Calculated properties

1. Fe3Mn2Ni7 in Pmmm, No. 47: DFT (PBE) volume 11.5 Å³/atom
2. MgZn2O3 in Imm2, No. 44, +1.8% shear deformation between [001] and [100]: HSE06@PBE calculated smallest direct gap 3.132 eV; vs experiment: MgZn2O3 (alloy, P63mc): band gap 3.99 eV (film, optical transmission)
3. AgNbO3 in Fd-3m, No. 227: SevenNet-0+D3(BJ) (machine-learned potential) volume 14.4 Å³/atom; vs experiment: AgNbO3 (Pbcm): volume 12.15 Å³/atom (292 K, diffraction)
4. ZrTi2Cr2N5 in R3m, No. 160: PET-OMat-S (machine-learned potential) volume 9.7 Å³/atom
5. Hf2Cd in I4/mmm, No. 139: SevenNet-l3i5 (machine-learned potential) lowest optical phonon at the zone centre (negative if imaginary) 71.46 cm⁻¹
6. ZrPI, 2D slab, under an in-plane biaxial strain of +3%: DFT (PBEsol) lowest optical phonon at the zone centre (negative if imaginary) 86.60 cm⁻¹
7. IrCu in P-6m2, No. 187, (0001)-plane biaxial strain: +2.25%, cell clamped out of plane: DFT (PBE) lowest optical phonon at the zone centre (negative if imaginary) 86.71 cm⁻¹
8. Pb3Si in R3m, No. 160: MACE-MPA-0 (machine-learned potential) formation energy 0.39 eV/atom
9. Zr2Fe3Ge in P63/mmc, No. 194: DFT (r2SCAN) net magnetic moment 0.76 μB/atom
10. InBiPBr, 2D slab, under an in-plane biaxial strain of +1%: MS2 work function 4.85 eV
11. Sn2GeSi in C2/m, No. 12, biaxially strained by +3% in the (100) plane: DFT (PBE) lattice constant a 14.04 Å, lattice constant b 4.442 Å, lattice constant c 7.826 Å, density 4.677 g/cm³, mean distance to the nearest neighbour 2.584 Å, shortest distance from Sn to its first shell of neighbours 2.696 Å
12. In2Ga2AlN5 in C2221, No. 20, +1% strain along [010], no Poisson relaxation: DFT (PBE) calculated band gap 0.62 eV
13. Sc3AlO6 in R3, No. 146: DFT (PBE) volume 11.1 Å³/atom
14. Na8Li6Fe2O9 in P1, No. 1: DFT (r2SCAN) largest spin moment on one atom 3.520 μB
15. Ge3Si3N8 in R3, +2.4% biaxial strain in the (10-10) plane: DFT (PBE) mean electron effective mass 0.31 m_e
16. B27 TiSi, biaxially strained by +3% in the (100) plane: DFT (PBEsol) lattice constant a 6.296 Å, lattice constant b 3.730 Å, lattice constant c 5.113 Å, density 4.202 g/cm³, mean distance to the nearest neighbour 2.511 Å, shortest distance from Si to its first shell of neighbours 2.439 Å; vs experiment: TiSi (Pnma): a = 6.55, b = 3.64, c = 4.99 Å (published cell of synthetic TiSi, on the paper's own axes); unstrained TiSi (Pnma): density 4.32 g/cm³ (X-ray)